Calculated properties

According to r²SCAN, Dy9Y6H4O15F11 in Cm has a cell volume per atom of 13 Å3/atom.

According to r²SCAN, rhombohedral MnSi₁₅N₃₂ in No. 148 has a cell volume per atom of 7 Å3/atom.

At the r²SCAN level, rhombohedral Zr₃(CN₂)N₃ in No. 160 shows a cell volume per atom of 13 Å3/atom.

At the HSEsol level, rhombohedral AgIn₂₇As₂₇I in No. 146 shows a cell volume per atom of 28 Å3/atom.

At the r²SCAN level, Mo3N2 in P63/mmc shows a cell volume per atom of 11 Å3/atom.

At the r²SCAN+U level, monoclinic Ba₂Pt₂O₅ in No. 11 shows a cell volume per atom of 17 Å3/atom.

At the r²SCAN level, orthorhombic RbCuO₂ in No. 63 shows a cell volume per atom of 19 Å3/atom. In experiments on it, the volume is 19.50 Å³/atom (diffraction).

According to r²SCAN, LaCoSn2 in Cmcm has a cell volume per atom of 24 Å3/atom.